First-principles data

In experiments on Ba3PbO (Pm-3m), the volume is 32.54 Å³/atom (diffraction). Within DFT (PBEsol), inverse perovskite Ba3PbO [Pm-3m, #221] is found to have a V/N of 32.1 Å^3/atom.
Experiment gives unstrained ScN (Fm-3m) a volume of 10.94 Å³/atom (diffraction). Within r2SCAN meta-GGA, rock-salt ScN [Fm-3m, #225] (-3% biaxial strain in the (001) plane) is found to have a V/N of 11.0 Å^3/atom.